{"compound": "BiRhO3", "space_group": "R-3", "method": "hybrid DFT (HSE06)", "calculated least direct gap [eV]": 2.58, "calculated band gap with spin-orbit coupling [eV]": 2.49, "density [g/cm³]": 7.11, "energy above competing phases [meV/atom]": 28, "expt.": "BiRhO3 (Pnma): band gap 1.3 eV (powder, diffuse reflectance)"}
{"compound": "Ba3Sr6In2As6Te3", "space_group": "Aem2", "method": "hybrid DFT (HSE06)", "calculated least direct gap [eV]": 1.51, "calculated band gap with spin-orbit coupling [eV]": 1.40}